Simulation summary

CdPbGeO4 (space group Pmc2_1) (+1.6% biaxial strain in the (100) plane) was studied in PBEsol, where its D(E) averaged from about 0.4 eV below to about 0.4 eV above EF equals 0.133 states/eV per atom, its E_strained − E_unstrained equals 2.101 meV atom⁻¹ and its mean in-plane stress σ∥ (positive = tensile) equals 1.548 GPa.
Experimentally, unstrained MnGa4 (cubic PtHg4 type, Im-3m) has an ordered moment of 0.8 μB (for Mn, 1.5 K, neutron powder diffraction). Within r2SCAN, the Mn-Ga compound MnGa4 (space group Im-3m) (-1% biaxial strain in the (001) plane) is found to have a D(E) averaged from about 0.4 eV below to about 0.4 eV above EF of 0.243 states/eV per atom, a maximum phonon frequency at Γ (simulation cell) of 349.0 cm^-1, a largest atomic spin magnetic moment of 1.914 Bohr magnetons, an E_strained − E_unstrained of 1.949 meV atom⁻¹ and a mean in-plane stress σ∥ (positive = tensile) of -1.855 GPa.
the Sc-Mn-Pb compound Sc3MnPb2 (space group P-3m1) was studied in PBEsol+SOC, where its D(E) averaged from about 0.4 eV below to about 0.4 eV above EF equals 0.984 states/eV per atom, its largest atomic spin magnetic moment equals 3.241 Bohr magnetons and its largest orbital moment magnitude on any atom equals 0.040 Bohr magnetons.
FeCoPt2 (space group P4/mmm) was studied in HSE12s, where its D(E) averaged from about 0.4 eV below to about 0.4 eV above EF equals 0.310 states/eV per atom, its spin polarization ratio near the Fermi energy equals -46.10 % and its largest atomic spin magnetic moment equals 3.843 Bohr magnetons.
Sr2Au3Si (strontium gold silicide) (space group Pmm2) was studied in r2SCAN, where its D(E) averaged from about 0.4 eV below to about 0.4 eV above EF equals 0.441 states/eV per atom and its maximum phonon frequency at Γ (simulation cell) equals 325.4 cm^-1.
Ga (space group R-3m) (at 3 GPa) was studied in LDA, where its D(E) averaged from about 0.4 eV below to about 0.4 eV above EF equals 0.250 states/eV per atom.
Li2CdTi6C3 (lithium cadmium titanium carbide) (space group Cm) was studied in GAM, where its D(E) averaged from about 0.4 eV below to about 0.4 eV above EF equals 0.711 states/eV per atom, its spin polarization ratio near the Fermi energy equals -0.95 %, its largest atomic spin magnetic moment equals 0.043 Bohr magnetons and its ΔE_mix vs. R3m LiTi2C and R3m CdTi2C equals -17.75 meV atom⁻¹.
LaPd2PtAuAg (space group Cm) was studied in HSE06, where its D(E) averaged from about 0.4 eV below to about 0.4 eV above EF equals 0.379 states/eV per atom and its ΔE_mix vs. Imm2 LaPd2Pt2Ag and Imm2 LaPd2Au2Ag equals -1.104 meV atom⁻¹.
Within r2SCAN, the Nb-Co-Ni compound Nb2CoNi5 (space group C222) is found to have a D(E) averaged from about 0.4 eV below to about 0.4 eV above EF of 0.754 states/eV per atom, a maximum phonon frequency at Γ (simulation cell) of 259.1 cm^-1 and a ΔE_mix vs. I4/mmm NbCo3 and I4/mmm NbNi3 of 21.40 meV atom⁻¹.
the Nb-Pd-Au compound Nb6PdAu (space group Pm-3) was studied in WC, where its D(E) averaged from about 0.4 eV below to about 0.4 eV above EF equals 1.137 states/eV per atom.
Within PBEsol+SOC, Co2AlSi (cobalt aluminum silicide) (space group P4/mmm) is found to have a D(E) averaged from about 0.4 eV below to about 0.4 eV above EF of 0.477 states/eV per atom, a largest atomic spin magnetic moment of 0.579 Bohr magnetons and a largest orbital moment magnitude on any atom of 0.015 Bohr magnetons.
Within SOGGA, Mn2NiGe (space group P4/mmm) is found to have a D(E) averaged from about 0.4 eV below to about 0.4 eV above EF of 0.953 states/eV per atom, a spin polarization ratio near the Fermi energy of -30.83 % and a largest atomic spin magnetic moment of 2.813 Bohr magnetons.
the V-In-Ga compound V10InGa (space group C2/m) (-2% biaxial strain in the (100) plane) was studied in PBEsol, where its D(E) averaged from about 0.4 eV below to about 0.4 eV above EF equals 0.927 states/eV per atom, its E_strained − E_unstrained equals 10.45 meV atom⁻¹ and its mean in-plane stress σ∥ (positive = tensile) equals -6.250 GPa.
Within HSE06, In3N2P (space group P3m1) is found to have a D(E) averaged from about 0.4 eV below to about 0.4 eV above EF of 0.049 states/eV per atom.
Within PBEsol, the Y-Co compound YCo (space group P2_1/m) is found to have a D(E) averaged from about 0.4 eV below to about 0.4 eV above EF of 1.161 states/eV per atom.
Nb6BiSb (niobium bismuth antimonide) (space group Pm-3) was studied in HSE06, where its D(E) averaged from about 0.4 eV below to about 0.4 eV above EF equals 0.335 states/eV per atom.